{"formula": "SrS3", "sg": "P-421m", "xc": "GGA-PBEsol", "hole eff. mass (directional harmonic avg.) [m₀]": 1.030, "VRH shear modulus G [GPa]": 29.56, "modulus of elasticity (Hill average) [GPa]": 73.00, "stiffness matrix element C11 [GPa]": 79.35, "stiffness matrix element C12 [GPa]": 44.49}
{"formula": "NbCo2Cu", "sg": "I4/mmm", "case": "on the lattice of MoCo2Cu", "xc": "GGA-PBEsol", "density of states N(E) averaged over approximately EF ± 0.2 eV [states/eV per atom]": 0.951, "average band velocity magnitude at EF [10⁵ m/s]": 2.703, "maximum atom-resolved spin moment [μB]": 0.000}
{"formula": "Al2BIn3P6", "sg": "P3m1", "case": "at 4.5 GPa", "xc": "GGA-PBEsol", "computed Eg [eV]": 0.00}
{"formula": "As3Cl3S2Se", "sg": "P1", "case": "ordered P1 structure with 33% unlike-atom pairs", "xc": "r²SCAN+D3(BJ)", "cell volume per atom [Å3/atom]": 24.7}
{"formula": "Se5TeTl4", "sg": "I4/m", "xc": "SevenNet-l3i5 (machine-learned potential)", "stiffness matrix element C44 [GPa]": 8.10, "ν (Hill average)": 0.308, "vL (polycrystal) [km/s]": 2.388, "shear sound speed (polycrystalline) [km/s]": 1.258, "Debye temperature from elastic constants [K]": 135.7}
{"formula": "MoNbS6Sn", "sg": "P3m1", "xc": "DFT-LDA", "density of states N(E) averaged over approximately EF ± 0.2 eV [states/eV per atom]": 0.379}
{"formula": "rock-salt mercury(II) oxide", "xc": "rev-vdW-DF2", "cell volume per atom [Å3/atom]": 14.6, "measured": "HgO (Imm2): volume 16.13 Å³/atom (diffraction)"}
{"formula": "vanadium monoxide", "sg": "P63mc", "xc": "RPA@r²SCAN", "formation energy [eV/atom]": -1.74, "measured": "VO (Fm-3m): formation enthalpy -432 kJ/mol (298 K)"}